Formula & Space group & Theory & Mean atomic volume [Å3/atom] & experiment \\
\hline
LiAl(PO4)(OH) & P-1 & r2SCAN+D3 & 8.8 & volume = 8.90 Å³/atom (diffraction) \\